DFT results

PtCoB2 (space group Pmn21)
functional: DFT (PBEsol)
average volume per atom: 9.3 Å^3/atom

B1 CaSe
functional: DFT (PBEsol)
average volume per atom: 25.4 Å^3/atom

Pt2NiCuAl5 (space group P3m1)
functional: DFT (PBEsol)
average volume per atom: 16.1 Å^3/atom

ordered In0.5Ga0.25Al0.25Sb0.25As0.75 (space group Cm), -3% uniaxial strain along [100]
functional: DFT (PBEsol)
average volume per atom: 26.5 Å^3/atom

ordered SnS1.25Te0.75 (space group Cm), +3% biaxial strain in the (100) plane
functional: PBE+D3(BJ)
average volume per atom: 26.6 Å^3/atom

Cu6SnSb (space group Pmm2), +1.5% uniaxial strain along [001]
functional: BLYP
remark: doubtful: it relaxed to a cell whose proportions differ from the given one's by over 8%
average volume per atom: 16.2 Å^3/atom

ordered ZnS0.875Se0.125 (space group P3m1), at 15 GPa
functional: MACE-MPA-0 (machine-learned potential)
average volume per atom: 17.8 Å^3/atom

Ga3AlO6 (space group Cm)
functional: SevenNet-0+D3(BJ) (machine-learned potential)
average volume per atom: 10.4 Å^3/atom

WCr2B3 (space group Amm2)
functional: DFT (PBEsol)
average volume per atom: 8.9 Å^3/atom

galena (PbS) (space group Fm-3m)
functional: DFT (PBE)
average volume per atom: 27.1 Å^3/atom
measured: volume = 26.15 Å³/atom (diffraction)

α-LiAlO2 (space group R-3m), at 12 GPa
functional: r²SCAN+D3(BJ)
average volume per atom: 7.5 Å^3/atom
measured: LiAlO2 (P41212) at ambient pressure: volume = 10.43 Å³/atom (345 K, diffraction)

rhombohedral BaTiO3 (space group R3m), +1.5% uniaxial strain along [0001]
functional: rigid-ion Morse (force field)
remark: doubtful
average volume per atom: 12.9 Å^3/atom
measured: unstrained BaTiO3 (R3m): volume = 12.84 Å³/atom (diffraction)

rutile WO2
functional: DFT (PBE)
average volume per atom: 11.3 Å^3/atom
measured: WO2 (P21/c): volume = 11.09 Å³/atom (diffraction)

cubic SrZrO3 (space group Pm-3m)
functional: DFT (PBEsol)
average volume per atom: 14.1 Å^3/atom
measured: SrZrO3 (Pnma): volume = 13.79 Å³/atom (diffraction)

CrWMoO9 (space group P2/m)
functional: DFT (PBEsol)
average volume per atom: 14.1 Å^3/atom

ordered GaAs0.5Sb0.5 (space group P3m1)
functional: WC
average volume per atom: 26.2 Å^3/atom

Cr3MnSi4 (space group R3), -0.8% biaxial strain in the (0001) plane
functional: MACE-MPA-0 (machine-learned potential)
average volume per atom: 12.3 Å^3/atom

Ti3NbN4 (space group R-3m), +4.5% biaxial strain in the (0001) plane
functional: GFN1-xTB (tight binding)
average volume per atom: 8.9 Å^3/atom

ordered AlP0.625As0.375 (space group Pm)
functional: SevenNet-l3i5 (machine-learned potential)
average volume per atom: 21.7 Å^3/atom

S (space group P3221), at 4.5 GPa
functional: PBE+D3(BJ)
average volume per atom: 19.0 Å^3/atom
measured: S (Fddd) at ambient pressure: volume = 25.52 Å³/atom (diffraction)

Pt3Ni3Sn2 (space group P-4m2), -0.8% uniaxial strain along [110]
functional: DFT (PBEsol)
average volume per atom: 14.3 Å^3/atom

In2BAlSb4 (space group P-4m2)
functional: DFT (PBE)
average volume per atom: 29.9 Å^3/atom

antifluorite Mg2Sn (space group Fm-3m), at 1 GPa
functional: DFT (PBEsol)
average volume per atom: 25.0 Å^3/atom
measured: Mg2Sn (Fm-3m) at ambient pressure: volume = 25.73 Å³/atom (diffraction)

MgCdZnO3 (space group P1), Cm order with 56% unlike pairs
functional: DFT (PBEsol)
average volume per atom: 13.2 Å^3/atom

ZnSiN2 (space group P3m1), at 6 GPa
functional: DFT (PBE)
average volume per atom: 10.4 Å^3/atom

MoCo2 (space group Fd-3m), -2.4% biaxial strain in the (001) plane
functional: EAM (force field)
average volume per atom: 12.8 Å^3/atom

hexagonal GeSb4Te7 (space group P-3m1)
functional: rev-vdW-DF2
average volume per atom: 31.7 Å^3/atom

GeC3O8 (space group C2), +1% uniaxial strain along [100]
functional: DFT (PBEsol)
average volume per atom: 8.9 Å^3/atom

TaMo (space group Pm-3m)
functional: vdW-DF-cx
average volume per atom: 16.5 Å^3/atom

ordered PtPdGe0.5Si1.5 (space group Pm), at 5 GPa
functional: DFT (PBEsol)
average volume per atom: 14.7 Å^3/atom

TiNbO4 (space group Cmmm)
functional: DFT (PBEsol)
average volume per atom: 11.0 Å^3/atom

Ge2ScGaS5 (space group P3m1)
functional: rev-vdW-DF2
average volume per atom: 19.9 Å^3/atom